At the rigid-ion Morse (force field) level, ilmenite TiCoO3 shows a frequency of the highest optical mode at Γ in the computed cell of 789.5 cm-1.

According to PBEsol, L12 NiAu3 (remark: doubtful) has a N(E) within ~0.2 eV of EF of 0.614 states/eV per atom.

According to LAK, C49-TiSi2 has a N(E) within ~0.4 eV of EF of 0.258 states/eV per atom.

According to PBE0@PBE, alpha-GeSe (space group Pnma, No. 62) has a calculated band-gap energy of 1.84 eV. Experimentally, GeSe (Pnma) has a band gap of 1.2 eV (optical).

According to PBE, monoclinic CaC2-II(010) (t_film = 8.2 Å) (remark: doubtful: it includes the strain energy of another functional's geometry) has a surface formation energy of 0.82 J m-2.

According to PBE, a 2D form of PtSn2S3Se3 (space group Cm, No. 8) (2-layer slab) (remark: doubtful) has an ionization potential (IP) of 5.92 eV.

According to PBEsol, AlGaNAs(11-20) (space group P3m1, No. 156) (t_film = 5.3 Å) has a surface formation energy of 0.47 J m-2.

According to PBEsol, indium at the aluminum position (In(Al)) (site 3 of 3) in Al5BN6 (space group R3, No. 146) (1/20 substitution) has a cell parameter a of 5.274 Å, a cell length c of 14.59 Å, a mean distance between the dopant and its 4 nearest neighbours of 2.117 Å and a volumetric strain based on volume per atom of 1.620 %.